Computed values

r²SCAN+rVV10 predicts that chalcopyrite ZnSiAs<sub>2</sub> has a V/N of 21 A^3/atom. r2SCAN predicts that Ti3SiC [Cmcm] has a V/N of 14 A^3/atom. r2SCAN predicts that BaSi2-type BaGe<sub>2</sub> has a V/N of 31 A^3/atom. Experimentally, BaGe2 (I41/amd) has a volume of 27.93 Å³/atom (diffraction). r2SCAN predicts that silver vanadium oxide (Ag<sub>5</sub>V<sub>12</sub>O<sub>32</sub>) [Cm, No. 8] has a V/N of 13 A^3/atom. r2SCAN predicts that sodium copper sulfide (Na<sub>3</sub>Cu<sub>4</sub>S<sub>4</sub>) [Pbam, No. 55] has a V/N of 18 A^3/atom. In the lab, it shows a volume of 17.96 Å³/atom (diffraction). r2SCAN gives manganese nickel arsenide (MnNiAs) [Pnma, No. 62] a V/N of 14 A^3/atom. r2SCAN gives c-Zr<sub>3</sub>N<sub>4</sub> [I-43d, No. 220] a V/N of 11 A^3/atom. In the lab, it shows a volume of 10.94 Å³/atom (diffraction). r²SCAN+U predicts that sodium vanadium oxide (NaV<sub>2</sub>O<sub>5</sub>) [Pmmn, No. 59] has a V/N of 12 A^3/atom. In the lab, it shows a volume of 12.25 Å³/atom (295 K, diffraction). r2SCAN gives kappa-phase Zr<sub>9</sub>Mo<sub>4</sub>Ni a V/N of 20 A^3/atom. r²SCAN+rVV10 gives C1 Li2 N2 [I4/mmm, No. 139] a V/N of 12 A^3/atom. Measurements on C1 Li2 N2 (I4/mmm) find a volume of 11.78 Å³/atom (diffraction). r2SCAN gives intermetallic Th<sub>2</sub>TcAl<sub>3</sub> [P6<sub>3</sub>/mmc, No. 194] a V/N of 21 A^3/atom. r2SCAN predicts that barium calcium silicide (BaCaSi) [Pnma, No. 62] has a V/N of 33 A^3/atom. r2SCAN gives titanium tantalum boride (Ti<sub>3</sub>Ta<sub>2</sub>B<sub>6</sub>) [Cmmm, No. 65] a V/N of 10 A^3/atom. r2SCAN gives As1 Li1 O6 Te1 [R3, No. 146] a V/N of 10 A^3/atom. r2SCAN gives ordered Ta<sub>0.5</sub>Nb<sub>0.5</sub>O<sub>2</sub> [C2/m, No. 12] a V/N of 12 A^3/atom. HSE06 predicts that manganese tin oxide (Mn<sub>2</sub>Sn<sub>3</sub>O<sub>8</sub>) [P6<sub>3</sub>mc, No. 186] has a V/N of 13 A^3/atom. r²SCAN+rVV10 gives indium aluminum antimonide (InAl<sub>2</sub>Sb<sub>3</sub>) [Cc, No. 9] a V/N of 31 A^3/atom. r²SCAN+U gives strontium molybdenum fluoride (SrMoF<sub>6</sub>) [C2/m, No. 12] a V/N of 20 A^3/atom. r²SCAN+U predicts that orthorhombic VPO<sub>4</sub> [Cmcm, No. 63] has a V/N of 11 A^3/atom. In experiments on VPO4 (Cmcm), the volume is 10.65 Å³/atom (diffraction). vdW-DF-cx predicts that In1 Sb2 Se3 [P-3m1, No. 164] has a V/N of 27 A^3/atom. r2SCAN gives Ba1 O6 Si1 Te1 [P312, No. 149] a V/N of 14 A^3/atom. r2SCAN predicts that silver zinc aluminum sulfide (AgZn<sub>2</sub>AlS<sub>4</sub>) [I-4, No. 82] has a V/N of 20 A^3/atom. r2SCAN predicts that lanthanum gadolinium oxide (La<sub>2</sub>GdO<sub>3</sub>) [P-3m1, No. 164] has a V/N of 16 A^3/atom. vdW-DF3-opt2 gives gallium selenide (Ga<sub>2</sub>Se<sub>5</sub>) [C2/m, No. 12] a V/N of 25 A^3/atom. r2SCAN gives hafnium aluminum carbide (Hf<sub>4</sub>Al<sub>4</sub>C<sub>7</sub>) [P-3m1, No. 164] a V/N of 12 A^3/atom. HSE06 gives CdCr2SeS3 [Imm2] a V/N of 20 A^3/atom. r2SCAN predicts that NbVSnC [P-3m1] (no spin) has a V/N of 15 A^3/atom. HSE06 gives As1 Ni1 O3 [P1, No. 1] a V/N of 12 A^3/atom. r²SCAN+U predicts that cubic SrVO<sub>3</sub> has a V/N of 11 A^3/atom. Measurements on it find a volume of 11.35 Å³/atom (diffraction). r2SCAN gives Ba3 Mg1 Nb1 O9 Ta1 [P3m1, No. 156] a V/N of 14 A^3/atom. rev-vdW-DF2 predicts that bismuth telluride (Bi<sub>8</sub>Te<sub>3</sub>) [R-3m, No. 166] has a V/N of 35 A^3/atom. r²SCAN+U gives Li1 Mo2 O12 P3 [C2, No. 5] a V/N of 13 A^3/atom.